Simulation summary

Q: What does DFT-HSE06 give for In2BiSbO8 [Immm]?
A: The calculated bandgap energy is 1.3 eV.

Task: estimate the GW (G₀W₀@PBEsol) result for S [P21/c] (+2% biaxial strain in the (010) plane).
Answer: calculated bandgap energy 3.5 eV
Measurements on unstrained S (Fddd) find a band gap of 2.65 eV (298 K).

Q: What does HSE06+D3 give for C4H20B4Cl2N2O6 [P-1] (at 2 GPa)?
A: The a is 4.837 Å, the lattice parameter b is 8.526 Å, the volumetric mass density is 1.601 g/cm3, the mean nearest-neighbor separation is 1.149 Å, the longest Cl–neighbour distance in the first coordination sphere is 2.138 Å and the volume change is -11.37 %.

Task: estimate the DFT-r2SCAN result for Ga3AlNAs3 [P3m1].
Answer: Debye temperature derived from elastic moduli 325.9 K

Q: What does PET-OMat-S (machine-learned potential) give for CrRu8 [I4/mmm]?
A: The atomic volume is 14 Å³ per atom.

Q: What does DFT-PBEsol give for Cd2BiSbO6 [R-3]?
A: The harmonic average of the effective mass of holes over crystal directions is 1.400 m₀ and the median optical transition energy is 5.916 eV.

Q: What does DFT-PBEsol give for Ba2NiPtRu2Ge4 [P-4m2] (+0.75% biaxial strain in the (001) plane)?
A: The D(E) averaged from about 0.2 eV below to about 0.2 eV above EF is 0.426 states/eV per atom and the average in-plane stress (tensile positive) is 0.794 GPa.

Task: estimate the DFT (LDA) result for Sc8AlInBi2N4 [Imm2].
Answer: calculated bandgap energy 0.0 eV

Task: estimate the DFT-r2SCAN result for Ba2BiTaO6 [C2/m] (+3% biaxial strain in the (010) plane, other dimensions held).
Answer: average in-plane stress (tensile positive) 8.159 GPa

Task: estimate the DFT-PBEsol result for B5N3As2 [Cm] (-2% biaxial strain in the (001) plane).
Answer: D(E) averaged from about 0.2 eV below to about 0.2 eV above EF 0.083 states/eV per atom, total energy per atom referenced to zero strain 9.181 meV atom⁻¹ and average in-plane stress (tensile positive) -8.197 GPa

Task: estimate the BEEF-vdW result for Y2VCo2 [Immm] (on the lattice of Y2TaCo2).
Answer: D(E) averaged from about 0.2 eV below to about 0.2 eV above EF 1.256 states/eV per atom

Task: estimate the rev-vdW-DF2 result for NbS2 [R3m].
Answer: volumetric mass density 4.601 g/cm3, mean nearest-neighbor separation 2.476 Å, a 3.336 Å, cell parameter along the c axis 35.27 Å and average nearest-neighbor distance at the 6-coordinate Nb site 2.477 Å
Experiment gives NbS2 (rhombohedral, R3m) a density of 4.4 g/cm³ (298 K).

Q: What does PET-MAD-S 1.6 (machine-learned potential) give for MgHfN2 [P3m1] (-1.5% biaxial strain in the (11-20) plane)?
A: The atomic volume is 12 Å³ per atom.

Q: What does DFT-PBEsol give for ScPt2Hg [P4/mmm] (remark: doubtful: differences from other cells or methods may come from unequal k-meshes, smearings or other settings)?
A: The modulus of rigidity (Hill average) is 47.85 GPa, the polycrystalline Young's modulus (Hill) is 131.4 GPa, the c11 is 212.9 GPa, the c12 is 153.0 GPa, the c13 is 141.8 GPa and the c33 is 250.2 GPa.

Task: estimate the DFT-PBEsol result for CoPt [P4/nmm].
Answer: a 2.672 Å, cell parameter along the c axis 7.213 Å, volumetric mass density 16.38 g/cm3 and mean nearest-neighbor separation 2.519 Å
Experimentally, CoPt (P4/mmm) has a density of 15.5 g/cm³.

Task: estimate the DFT-HSE06 result for Cd3ZnS3Te [P3m1] (-1% uniaxial strain along [11-20]).
Answer: calculated bandgap energy 0.6 eV

Task: estimate the DFT-PBEsol result for MgHg2SeTe2 [Immm] (on the lattice of MgCd2SeTe2).
Answer: mean nearest-neighbor separation 2.867 Å and average nearest-neighbor distance at the 6-coordinate Hg site 2.943 Å

Q: What does DFT-r2SCAN give for Ag2Hg2TiS4 [I-42m] (remark: without LO-TO splitting)?
A: The highest Γ-point phonon frequency is 374 cm^-1.

Task: estimate the PET-OMat-S (machine-learned potential) result for YCuZnIn2 [I4mm].
Answer: ΔEf -0.3 eV per atom

Task: estimate the DFT-PBEsol result for NpCo2Ge2 [I4/mmm].
Answer: ΔEf -0.2 eV per atom

Task: estimate the DFT-r2SCAN result for TiGeO4 [C2/m] (C2/m order with 25% unlike pairs).
Answer: median optical transition energy 7.427 eV

Task: estimate the DFT-PBEsol result for HgTa2O6 [P42/mnm] (-1.5% biaxial strain in the (001) plane).
Answer: total energy per atom referenced to zero strain 4.369 meV atom⁻¹ and average in-plane stress (tensile positive) -3.340 GPa

Q: What does PBEsol+D3 give for N [P-1] (+1.5% uniaxial strain along [010], other dimensions held)?
A: The calculated bandgap energy is 6.6 eV.
In experiments on N2 (Pa-3), the optical gap is 8.5 eV (film, 6 K, VUV absorption).

Task: estimate the DFT (LDA) result for TiNb3CN3 [P3m1] (+1.6% biaxial strain in the (0001) plane).
Answer: D(E) averaged from about 0.2 eV below to about 0.2 eV above EF 0.434 states/eV per atom